Calculated properties

In4AsP3 [Amm2]
functional: r²SCANh, of the electrons alone, at long wavelengths
birefringence magnitude: 0.006
index of refraction (n): 3.102

ScSbS3 [Pnma]
functional: r²SCAN+rVV10
formation energy per atom: -1.27 eV/atom

full-Heusler Co2HfSn
functional: r²SCAN, from the optical spectrum
free-carrier plasma energy: 3.26 eV

scheelite-type LuVO4 [I41/a], (123) surface
functional: r²SCAN
E_surf: 1.10 J m⁻²

YRhSn [P-62m]
functional: r²SCAN
volume: 20.9 Å³ per atom

NiPdSi2 [Pmc21]
functional: anisotropic Eliashberg theory in r²SCAN
Tc (anisotropic Eliashberg, r2SCAN): 0.1 K

InSiO3 [P-31m]
functional: a model fitted to full electron-phonon transport (PBEsol, on bands fitted to HSE06's)
maximum n-type power factor (direction-averaged, from a model fitted to full matrix elements): 3.8 μW/(cm K²)

FeSiB [Cmcm]
functional: r²SCAN, for the best-conducting or the mean polarisation
remark: above a zero of ε1 at 1.89 eV that is too damped to count
lowest plasmon energy for the most conductive or the average polarisation: 21.79 eV

CaVO2 [Fd-3m], temperature: 300
functional: Boltzmann equation in the hybrid HSE06
mean ratio of phonon linewidth to phonon frequency at room temperature from the Boltzmann equation with HSE06 force constants: 0.77 %

LaYO2(O2) [Cm]
functional: an optimally tuned hybrid (PBE-based, with a spin-orbit correction)
calculated direct–fundamental bandgap difference (optimally tuned hybrid functional): 0.03 eV

high-temperature clinoenstatite (magnesium metasilicate)
functional: r²SCAN
volume: 10.7 Å³ per atom
observed: MgSiO3 (Pbca): volume 10.40 Å³/atom (diffraction)

tetrapalladium sulfide [P-421c]
functional: r²SCAN
G-modulus: 39 GPa
E: 108 GPa

SrPbGeO5 [P-1]
functional: r²SCAN
G-modulus: 37 GPa
E: 97 GPa

Ca4GeN4 [P-1]
functional: r²SCAN
ρ: 3.51 g/cc
E_compound − E_competing phases: 16 meV/atom
crystal binding energy relative to isolated atoms: 4.46 eV/atom

Ho3VO6 [R-3]
functional: r²SCAN+U
formation energy per atom: -3.66 eV/atom

CuMgInTe3 [I-42d], temperature: 300
functional: HSE06
κL along c at room temperature (HSE06, phonon BTE): 4.56 W m⁻¹ K⁻¹
HSE06 isotope effect P = κ_pure/κ_nat − 1 on the lattice thermal conductivity at room temperature: 1.54 %

Cd5OS4 [I-4m2]
functional: r²SCAN's bands fitted to HSE06's (with spin-orbit coupling)
Eg used (HSE06+SOC): 1.79 eV

monoclinic GaAlO3
functional: a calculation of effective masses (r²SCAN on HSE06's structure, without spin-orbit coupling)
conduction-band density of states effective mass: 0.35 mₑ
m*_DOS,h: 4.79 mₑ
average effective mass of holes: 3.53 mₑ
minimum interband spacing to the next-higher band over near-edge electron states: 2.22 eV
lightest principal electron mass: 0.32 mₑ
electron effective mass in the heaviest direction: 0.38 mₑ

Hg2CdTe2S [Imm2]
functional: r²SCAN+rVV10
magnetic moment: 0.00 Bohr magnetons per atom

ordered Ti2In0.5Al0.5N [P-3m1]
functional: Boltzmann equation in r²SCAN
remark: without scattering by electrons; metallic, and in good metals electrons carry most of the heat; the lattice part leaves out scattering by electrons, so may be too high
max-to-min anisotropy ratio of the phonon thermal conductivity at room temperature from r²SCAN BTE calculations: 4.75
κ_lat along the lowest-conductivity axis (T = 300 K, BTE, r²SCAN): 5.78 W m⁻¹ K⁻¹
average lattice thermal conductivity at room temperature (r2SCAN): 20.22 W m⁻¹ K⁻¹

Ag2In2GeS6 [Cc]
functional: r²SCAN's bands fitted to HSE06's (with spin-orbit coupling)
Eg used (HSE06+SOC): 2.06 eV

LaIn3 [Pm-3m], (110) surface
functional: r²SCAN
E_surf: 0.86 J m⁻²

ZrTa3C4 [Cmmm]
functional: r²SCAN
magnetic moment: 0.00 Bohr magnetons per atom

spinel AgIn5S8
functional: r²SCAN+rVV10
volume: 22.7 Å³ per atom

Pa2Pt(113) surface [Fmmm]
functional: r²SCAN
E_surf: 1.58 J m⁻²

chalcopyrite silver aluminium telluride, temperature: 300, grain: 20
functional: PBEsol
c-axis lattice thermal conductivity at room temperature (BTE, PBEsol): 2.03 W m⁻¹ K⁻¹

Zn3BeS4 [I-42m]
functional: r²SCAN, Reuss's bound at 300 K
r2SCAN Reuss-averaged bulk modulus at room temperature: 80.2 GPa

AgSbS [Pnma]
functional: HSEsol
volume: 26.2 Å³ per atom

W2FeB2 [Immm]
functional: r²SCAN
remark: the magnetic order is undecided
magnetic moment: 0.00 Bohr magnetons per atom

MnFe2Ga3 [Cmmm]
functional: r²SCAN
magnetic moment: 0.00 Bohr magnetons per atom

Ag3Mo3O9(AsO4) [P-1]
functional: HSE06
magnetic moment: 0.00 Bohr magnetons per atom

γ-In2Se3 [P61], (11-20) surface
functional: r²SCAN
E_surf: 0.37 J m⁻²